| formula | symmetry | case | theory | result | expt. |
|---|---|---|---|---|---|
| huntite-type CeSc3(BO3)4 | - | - | r2SCAN | r2SCAN BTE mean free path Λ50 at 50% thermal conductivity accumulation at room temperature 3.6 nm; four-phonon (4ph) share of scattering among the phonons responsible for heat transport at room temperature from the Peierls–Boltzmann equation in r2SCAN 22.5 % | - |
| Ca5 Ga6 O14 | Cmc21 | - | PBE0 | high-frequency dielectric constant 3.06; lowest optical phonon frequency ω_opt(Γ) 60 cm-1; ω_max(Γ) with LO–TO splitting 808 cm-1 | - |
| Al1 Ga2 Te3 | C2/m | - | r2SCAN | high-frequency dielectric constant 7.81 | - |
| Co2 Er3 Ge4 | C2/m | - | r2SCAN | second-highest principal plasma energy divided by the highest 0.85; flat-surface absorptance averaged over the solar spectrum 48 %; T_vis (daylight, 10 nm thick film) 29 %; −ε1/ε2 at 633 nm 0.00; reflectance at 633 nm 47 %; difference in reflectivity between polarization directions at a wavelength of 633 nm 11 points | - |
| Bi5 Cu4 S10 | C2/m | wavelength: 555, thickness: 200 | PBEsol, from the optical spectrum | Drude plasma frequency 1.45 eV | - |
| Li3 Mo1 O4 | P-1 | - | r2SCAN | crystal density 4.18 g/cm3; energy above the convex hull of competing phases 21 meV atom⁻¹; cohesive energy (E_coh) 4.97 eV atom⁻¹ | - |
| MnGeO4 | I41md | - | r²SCAN+U | average volume per atom 9.3 A^3/atom | - |
| K2GeSe3 | P-1 | - | r²SCAN+rVV10 | average volume per atom 30.7 A^3/atom | - |
| Zr2NiSi | P21/m | - | G0W0 from r²SCAN | G0W0 electron lifetime at 2 eV 4.9 fs; electron λ_inel (2 eV, G₀W₀) 1.9 nm; electron λ_inel (5 eV, G₀W₀) 0.5 nm; quasihole lifetime at 2 eV from one-shot GW 4.1 fs; inelastic scattering length of holes at 2 eV in the G0W0 approximation 0.5 nm | - |
| Pb1 Si3 Ti2 | Pmmn | - | PBEsol | line resistivity at 8 nm linewidth and 300 K (square cross-section) 57.2 μΩ-cm | - |
| ε-Co | P4132 | - | r2SCAN | average volume per atom 10.9 A^3/atom | Co (Fm-3m): volume = 11.13 Å³/atom (291 K, diffraction) |
| Cl2 S1 Sr2 | R-3m | temperature: 300 | HSE06+D3 | component of the lattice thermal conductivity tensor along c at room temperature (DFT-HSE06, BTE) 1.30 W/(m K) | - |